First-principles data

formula; symmetry; system; theory; remark; result; measured
Te3As4; C2/m, monoclinic; -; r2SCAN+D3(BJ); -; DOS within ~0.4 eV of E_F 0.189 states/eV per atom; -
NbMoSe3Te; Pmn21; sheet, 3 layers; HISS; doubtful; vacuum work function 5.86 eV; -
W4Mo4Cr; Fmmm; (010) surface, 18.7 Å film; vdW-DF-C09; doubtful: it includes the strain energy of another functional's geometry; surface energy γ 3.89 J/m^2; -
ordered Sb2SSe0.5Te1.5; Cm, monoclinic; -; rVV10; -; directionally averaged hole effective mass (harmonic mean) 0.210 m₀; -
ordered In0.7Ga0.1Al0.2P0.6As0.4; C2, monoclinic; -; PET-OMAD-S (machine-learned potential); -; ΔH_f -0.26 eV atom⁻¹; -
CaYPd8B2; P-31m, trigonal; neutral Y-on-Pd antisite defect (13-fold site), supercell of 36 atoms; r2SCAN meta-GGA; -; "mean radial shift ⟨Δr⟩ of the defect's first neighbours (negative if inward) 0.079 angstrom; maximum atomic displacement in the host lattice 0.451 angstrom"; -
ordered Sn0.125Ge0.25Si0.625; P3m1, trigonal; Co-on-Si substitution (site 4 of 10), 1 of 30 replaced; MACE-MPA-0 (machine-learned potential); -; substitution energy 1.17 eV; -
Fe4Ir; I4/m; -; PET-OMat-S (machine-learned potential); without LO-TO splitting; maximum zone-center phonon frequency (no LO-TO splitting) 284 cm^-1; -
wurtz-stannite AgCd2GaSe4; Pmn21; -; GGA-PBEsol; -; ΔH_f -0.48 eV atom⁻¹; -
ordered In0.75Ga0.25As0.5P0.5; Pmm2, orthorhombic; -; HSE06 hybrid DFT; -; computed bandgap 0.93 eV; -
orthorhombic copper germanate; -; -; HSE06+D3(BJ); -; computed bandgap 3.34 eV; band gap 3.5 eV (orthorhombic chain germanate, optical absorption)
InSn5; Cmmm, orthorhombic; -; GGA-PBEsol; doubtful: it relaxed to a cell whose proportions differ from the given one's by over 8%; computed bandgap 0.00 eV; -
SrClBr; P4/nmm; neutral Br-on-Cl antisite, 24-atom cell; HSE06 hybrid DFT; -; "computed largest energy gap near the Fermi level 5.458 eV; computed E_LUMO − E_HOMO 5.458 eV"; -
HfTiAs; I4/mmm, tetragonal; -; PET-OMAD-S (machine-learned potential); -; B_0 135 GPa; -
BaSrTlInI6; R3, rhombohedral; -; DFT-LDA; -; "directionally averaged hole effective mass (harmonic mean) 0.843 m₀; formation energy referenced to the R3 phases of BaSrTl2I6 and BaSrIn2I6 0.277 meV atom⁻¹"; -
FrYO2; P63/mmc; -; r2SCAN+D3(BJ); -; electron band mass 0.42 m₀; -
Ti2Al; P-62m; (10-10) surface, 17.3 Å film; SG4; doubtful: it includes the strain energy of another functional's geometry; surface energy γ 1.97 J/m^2; -
Ti2ZnGe3; Amm2, orthorhombic; -; r2SCAN meta-GGA; -; DOS within ~0.2 eV of E_F 0.476 states/eV per atom; -
Y4ZnGa3; Imm2; (100) surface, 7.9 Å film; GGA-PBEsol; -; computed bandgap 0.00 eV; -
BiSb3Se4Cl4; Cm, monoclinic; -; r2SCAN+D3(BJ); -; ΔH_f -0.65 eV atom⁻¹; -
ordered Cd0.5Hg0.5S0.5Te0.5; Cm, monoclinic; Ga-on-Cd substitution, with 12.5% gallium and +1.5% equibiaxial strain parallel to (11-20) in the ordered crystal's frame; GGA-PBEsol; -; "unit cell dimension a 7.673 angstrom; length of lattice vector b 4.291 angstrom; lattice constant c 7.280 angstrom; mean dopant-site bond length (CN = 4) 2.495 angstrom; ΔV_atom/V_atom -0.097 %"; -
WRu4Al3; I4/mmm, tetragonal; neutral Al vacancy (site 2 of 2), supercell of 32 atoms; HSE12; -; DOS within ~0.4 eV of E_F 0.328 states/eV per atom; -
La2Fe2P2N; C2/m, monoclinic; (110)-oriented surface, film 3.5 angstroms in thickness; HSE06 hybrid DFT; doubtful: it includes the strain energy of another functional's geometry; surface energy γ 1.13 J/m^2; -
tin disulfide; R-3m, rhombohedral; Mn-on-Sn substitution (site 2 of 2), 1 of 12 replaced; r2SCAN+rVV10; -; "unit cell dimension a 3.643 angstrom; lattice constant c 53.34 angstrom; mean dopant-site bond length (CN = 6) 2.411 angstrom; ΔV_atom/V_atom -1.658 %"; -